When monoclinic elemental iodine (I) [P2/c] (+2% (001) biaxial strain) is calculated with rVV10, the V/N is 43 Å^3/atom. Experimentally, unstrained I (Cmce) has a volume of 41.15 Å³/atom (100 K, diffraction).